Calculated properties

FeVO4 in I-4m2, W substituting for V, 1 in 4
functional: DFT (r2SCAN)
substitution energy: 1.09 eV

La2Ag2SiSn in P3m1
functional: SG4
density of states within about 0.2 eV of the Fermi level: 0.205 states/eV per atom

L12 NbRu₃, Li_Nb, sublattice concentration 1/8
functional: DFT (PBEsol)
density of states within about 0.4 eV of the Fermi level: 1.128 states/eV per atom

TiS in P-6m2, Br substituting for S, 1 in 18
functional: OFR2
density of states within about 0.4 eV of the Fermi level: 0.341 states/eV per atom

PdGaAl in I4mm, (100) surface, 6.7 Å film
functional: hybrid DFT (HSE06)
remark: doubtful: it includes the strain energy of another functional's geometry
surface energy: 1.16 J/m2

CoNi₂Pt₂ in R3m, No. 160, (11-20) face, 5.3 Å thick film
functional: DFT (PBEsol)
surface energy: 2.33 J/m2

BIn₂Sb₃ in I-4m2, No. 119
functional: DFT (PBEsol)
density of states within about 0.2 eV of the Fermi level: 0.143 states/eV per atom
shear modulus (Hill average): 22.30 GPa
Young's modulus (Hill average): 58.81 GPa
elastic constant C11: 78.14 GPa
elastic constant C12: 38.71 GPa
elastic constant C13: 41.96 GPa

Ag₂BaTe₂ in Pnma, No. 62
functional: DFT (PBEsol)
lattice constant a: 10.81 Å
lattice constant b: 4.576 Å
lattice constant c: 11.63 Å
density: 7.026 g/cm³
mean distance to the nearest neighbour: 2.907 Å
shortest distance between two atoms: 2.761 Å
lab value: a = 10.89, b = 4.608, c = 11.813 Å (on the paper's own axes)

HfMo₂N₄Ti in C2/m, No. 12
functional: PET-OMat-S (machine-learned potential)
shear modulus (Hill average): 152.7 GPa
Young's modulus (Hill average): 386.9 GPa
Poisson's ratio (Hill average): 0.266
longitudinal speed of sound in a polycrystal: 7.168 km/s
transverse speed of sound in a polycrystal: 4.045 km/s
elastic Debye temperature: 610.9 K

Bi₄O₃STe₂ in C222, No. 21
functional: SevenNet-l3i5 (machine-learned potential)
formation energy: -0.65 eV/atom

Zr6VTe2 in P-62m
functional: DFT (PBEsol)
density of states within about 0.4 eV of the Fermi level: 0.884 states/eV per atom

IrZr₃ in C2, No. 5, Co_Ir, sublattice concentration 1/8
functional: DFT-LDA
density of states within about 0.4 eV of the Fermi level: 1.180 states/eV per atom